{"formula": "(100)-oriented TaIrO4 surface", "sg": "C2/m", "case": "film 11.9 angstroms in thickness", "xc": "sX-LDA", "ionization energy [eV]": 8.03}
{"formula": "LiLuF4", "sg": "I41/a", "xc": "WC", "calculated band gap [eV]": 7.38, "experiment": "band gap 11.0 eV (scheelite)"}
{"formula": "LiBaBi", "sg": "P4/nmm", "xc": "HISS", "calculated smallest direct gap [eV]": 0.805}
{"formula": "Pt2CuS4", "sg": "P-1", "case": "point defect I_{S} (next to 2 Cu and 2 Pt), 1/24 substitution", "xc": "DFT-r2SCAN", "lattice parameter a [Å]": 6.260, "unit cell dimension b [Å]": 6.446, "c [Å]": 6.968, "average distance from the impurity site to the 4 nearest atoms [Å]": 2.709, "relative change in volume per atom [%]": 2.082}
{"formula": "(110)-oriented ScPtAgZn surface", "sg": "F-43m", "case": "film 4.5 angstroms in thickness", "xc": "DFT-r2SCAN", "WF [eV]": 3.91}
{"formula": "Y3Fe2Ge7", "sg": "P2/m", "case": "point defect Fe_{i}^{×}, 24-atom supercell", "xc": "DFT-PBEsol", "density of electronic states g(E) within roughly 0.4 eV on either side of the Fermi level [states/eV per atom]": 0.600, "electron spin polarization in an energy window around EF [%]": -1.87, "total spin magnetic moment of the cell [μ_B]": 2.812, "maximum spin magnetic moment on a single atom [μ_B]": 1.165}
{"formula": "(110)-oriented Ti3ZnAl surface", "sg": "Cmcm", "case": "film 7.6 angstroms in thickness", "xc": "MS-PBEl", "density of electronic states g(E) within roughly 0.2 eV on either side of the Fermi level [states/eV per atom]": 1.100}
{"formula": "Sn6Ge5Si", "sg": "P3m1", "case": "point defect Ga_{Sn} (site 4 of 6), 1/24 substitution", "xc": "DFT-r2SCAN", "ΔE_sub [eV]": -0.38}
{"formula": "(110)-oriented CrPd3Au surface", "sg": "C2/c", "case": "film 8.6 angstroms in thickness", "xc": "MS1", "remark": "not the ground state; doubtful: it includes the strain energy of another functional's geometry", "surface energy per unit area [J/m²]": 1.54}
{"formula": "FePtNi2", "sg": "I-4m2", "case": "(100) surface, 3.6 Å film", "xc": "DFT-r2SCAN", "density of electronic states g(E) within roughly 0.2 eV on either side of the Fermi level [states/eV per atom]": 0.924, "electron spin polarization in an energy window around EF [%]": -63.53, "maximum spin magnetic moment on a single atom [μ_B]": 3.390}
{"formula": "Rh3Cu", "sg": "R-3m", "xc": "DFT-PBEsol", "E_f [eV atom⁻¹]": 0.04}
{"formula": "ScZrTaO6", "sg": "P42nm", "case": "neutral Ta vacancy, 36-atom cell, from the pure elements", "xc": "SevenNet-0 (machine-learned potential)", "formation energy E_f [eV]": 17.56}
{"formula": "ZrSnTeS3", "case": "2D form", "xc": "DFT-HSE06", "remark": "doubtful: this k-mesh is coarse for a metal", "WF [eV]": 5.72}
{"formula": "beta′-Mg9Si5", "case": "point defect Zn_{Si} (site 2 of 3), 1/10 substitution", "xc": "DFT-PBEsol", "ΔE_sub [eV]": 0.63}
{"formula": "Cs3NaTe4", "sg": "Immm", "case": "(010) surface, 9.7 Å film", "xc": "r2SCAN+D3(BJ)", "calculated band gap [eV]": 0.00}
{"formula": "Sr2BiI", "case": "slab model of the (11-20) surface, ~10 Å thick, indexed on the ordered crystal's axes", "xc": "TM", "conduction band minimum below the vacuum level [eV]": 2.76}
{"formula": "Cr3Ge", "sg": "Pm-3n", "case": "point defect Cu_{Ge}, 1/8 substitution", "xc": "HISS", "density of electronic states g(E) within roughly 0.4 eV on either side of the Fermi level [states/eV per atom]": 0.529}
{"formula": "LuAuSi", "sg": "P-6m2", "case": "(11-20) surface, 6.4 Å film", "xc": "DFT-HSE06", "remark": "doubtful", "WF [eV]": 4.24}
{"formula": "LaIr2Al2", "sg": "P4/nmm", "xc": "DFT-HSE06", "density of electronic states g(E) within roughly 0.2 eV on either side of the Fermi level [states/eV per atom]": 0.347}
{"formula": "HfSnPtSe6", "sg": "Cm", "case": "sheet, 2 layers", "xc": "HSE06+D3", "energy of cleavage [J/m²]": 0.27}
{"formula": "karrooite (magnesium dititanate)", "sg": "Cmcm", "case": "point defect Ta_{Mg}, 1/6 substitution", "xc": "DFT-PBEsol", "ΔE_sub [eV]": 1.56}
{"formula": "(11-20)-oriented MgTi4InN2 surface", "sg": "P-6m2", "case": "film 7.6 angstroms in thickness", "xc": "r2SCAN+D3(BJ)-ATM", "remark": "doubtful: it includes the strain energy of another functional's geometry", "surface energy per unit area [J/m²]": 2.18}
{"formula": "(100)-oriented Pb4SnSe5 surface", "sg": "Immm", "case": "film 6.4 angstroms in thickness", "xc": "PET-OMat-S (machine-learned potential)", "surface energy per unit area [J/m²]": 0.48}
{"formula": "Mn2SCl2", "sg": "C2/m", "case": "neutral Cl vacancy, 30-atom cell, from the pure elements", "xc": "PET-OMat-S (machine-learned potential)", "remark": "doubtful: it includes the strain energy of another functional's geometry", "formation energy E_f [eV]": 2.92}
{"formula": "RbAuSeS2", "sg": "C2/c", "case": "(100) surface, 12.1 Å film", "xc": "MVS", "remark": "doubtful: the cells may differ in a second way, such as a distortion that only some of them made, so their differences needn't come from the stated change", "calculated band gap [eV]": 2.15}
{"formula": "Cs3AuGe4", "sg": "Pmmn", "xc": "DFT-HSE06", "lattice parameter a [Å]": 7.293, "unit cell dimension b [Å]": 13.26, "c [Å]": 6.186, "crystal density [g/cm³]": 4.921, "mean distance to the closest neighbouring atom [Å]": 2.976, "smallest interatomic separation [Å]": 2.547, "experiment": "a = 7.179, b = 12.993, c = 6.122 Å (on the paper's own axes)"}
{"formula": "NbMo2ReS8", "sg": "Pmm2", "case": "point defect Se_{S} (next to 1 Mo and 2 Re), 1/16 substitution", "xc": "r2SCAN+D3(BJ)", "lattice parameter a [Å]": 3.235, "unit cell dimension b [Å]": 12.00, "c [Å]": 5.567, "average distance from the impurity site to the 3 nearest atoms [Å]": 2.536, "relative change in volume per atom [%]": 0.568}
{"formula": "(11-20)-oriented ordered Mg0.4Zn0.6S0.2Se0.8 surface", "sg": "R3m", "case": "film 6.0 angstroms in thickness", "xc": "HISS", "calculated band gap [eV]": 3.71}
{"formula": "Y2PdAs2", "sg": "P6_3mc", "case": "point defect Ni_{Pd}, 1/8 substitution", "xc": "DFT-r2SCAN", "density of electronic states g(E) within roughly 0.4 eV on either side of the Fermi level [states/eV per atom]": 0.201}
{"formula": "SrCoO6At", "sg": "P312", "xc": "SCAN", "remark": "doubtful", "direction-averaged hole mass mh (harmonic mean) [m0]": 4.614}
{"formula": "Pt5CdP", "sg": "P4/mmm", "case": "Ga substituting for Cd, 1 in 4", "xc": "optB88-vdW", "density of electronic states g(E) within roughly 0.4 eV on either side of the Fermi level [states/eV per atom]": 0.391}
{"formula": "La6CSb2", "case": "slab model of the (111) surface, ~12 Å thick, indexed on the ordered crystal's axes, outermost La replaced by Gd", "xc": "HSE12s", "calculated band gap [eV]": 0.00}